Calculated properties

When a 2D form of PtPdBr2Cl2 is calculated with DFT (PBEsol), the average nearest-neighbor distance ⟨dNN⟩ is 2.332 Å, the thickness between the outermost atoms is 5.181 Å, the unit-cell parameter a is 6.427 Å, the lattice parameter b is 8.188 Å, the average nearest-neighbor distance around Cl (CN = 2) is 2.289 Å and the average nearest-neighbor distance around Br (CN = 2) is 2.430 Å.
We ran DFT (PBEsol) on the (100) FeLaGe3 surface [#107] (4.3 Å thick) and found that its E_vac − EF is 4.05 eV.
We ran DFT (r2SCAN) on the (110) GaSb surface (8.8 Å thick) and found that its specific surface energy is 0.56 J m-2.
We ran DFT (r2SCAN) on the (110) PtHfSi surface [#62] (6.7 Å thick) and found that its E_vac − EF is 4.09 eV.
We ran SevenNet-l3i5 (machine-learned potential) on Zr2SrBaO6 [#65] and found that its V/N is 15.0 Å^3/atom.
We ran DFT (PBE) on ordered Hf0.25Ti0.75O2 [#71] and found that its ⟨ε∞⟩ is 6.996 and its orientationally averaged refractive index in the long-wavelength limit is 2.645.
When the point defect S(Br) in ordered CsCl0.5Br0.5 [#166] (1/7 substitution) is calculated with PBE0, the computed HOMO-LUMO energy gap ΔEHL is 2.751 eV, the cell spin magnetic moment is 1 μ_B and the largest atomic spin magnetic moment is 0.510 μ_B.
We ran DFT (PBEsol) on the (010) surface of ThReB4 [Cmmm] (4.8 Å film) and found that its average DOS within approximately ±0.2 eV of the Fermi level is 0.783 states/eV per atom.
We ran SevenNet-0 (machine-learned potential) on the (11-20) HgMnSeTe surface [#156] (4.4 Å thick) (remark: not the ground state) and found that its specific surface energy is 0.18 J m-2.
We ran DFT (r2SCAN) on the (100) AuCoSi2 surface [#31] (5.2 Å thick) and found that its specific surface energy is 1.41 J m-2.
As measured, bulk PdNa2C2 (P-3m1) has a smallest direct gap of 2.09 eV (powder, diffuse reflectance). When the (11-20) PdNa2C2 surface [#164] (8.9 Å thick) is calculated with r²SCAN+rVV10, the computed Eg^dir is 0.824 eV.
When the (010) ZnCd2STe2 surface [#44] (4.3 Å thick) is calculated with DFT (LDA), the specific surface energy is 0.36 J m-2.